Compound	Space group	Method	Result	expt.
maricite-type NaMnPO4	-	hybrid DFT (HSE06)	theoretical band gap E_g 4.96 eV	band gap 5.18 eV (powder, UV-vis absorption)
tetragonal V5Cr3	P4/mmm, No. 123	DFT (r2SCAN)	450 nm reflectance 56 %; 550 nm reflectance 58 %; 633 nm reflectance 56 %; 650 nm reflectance 56 %	-
K2BaHgSb2	Pmc21	r2SCAN+rVV10	Fermi-level density of states g(E_F) in the presence of SOC 0.008 per eV per atom	-
La2MgAu4Ge3	P-4m2	DFT (r2SCAN)	average Bader volume per La atom 22.6 Å³; average Bader volume per Mg atom 6.3 Å³; average Bader volume per Au atom 26.1 Å³; average Bader volume per Ge atom 18.9 Å³	-
Pt5Sn	R32	DFT (r2SCAN)	450 nm reflectance 54 %; 550 nm reflectance 60 %; 633 nm reflectance 64 %; 650 nm reflectance 65 %	-
tetragonal Zr4RuBi2	I4/mcm, No. 140	DFT (r2SCAN)	saturation magnetisation μ_0M_s 0.063 T; Fermi-level spin polarization -51 %	-
La2Zn7Al	P-4m2	DFT (r2SCAN)	rigidity modulus 39.5 GPa; modulus of elasticity in tension 101 GPa; Poisson's ratio σ 0.28; crystal density 6.50 g cm⁻³; bulk modulus under hydrostatic loading 76.6 GPa; elastic anisotropy index Aᵁ 0.79	-
tetragonal NbPd2Ag	P4/mmm, No. 123	DFT (r2SCAN)	shortest Nb–Pd distance 2.78 angstrom; Ag–Ag nearest-neighbor distance 2.86 angstrom	-